First-principles data

r²SCAN predicts that cubic tungsten(VI) oxide (space group Pm-3m) has a volume of 13.7 Å^3/atom. In experiments on WO3 (P21/c), the volume is 13.22 Å³/atom (diffraction).
SevenNet-0 (machine-learned potential) gives sillimanite (Al2SiO5) (+1.5% biaxial strain parallel to (100)) a volume of 10.9 Å^3/atom. As measured, unstrained Al2SiO5 (Pnma) has a volume of 10.38 Å³/atom (298 K, diffraction).
MACE-MPA-0 (machine-learned potential) predicts that trigonal Nb5Mn5Si6 (space group P31m) has a volume of 14.5 Å^3/atom.
GGA-PBE gives monoclinic Cd2WMoO8 (space group P2) (ε_[001] = -1.2%, uniaxial) a volume of 13.0 Å^3/atom.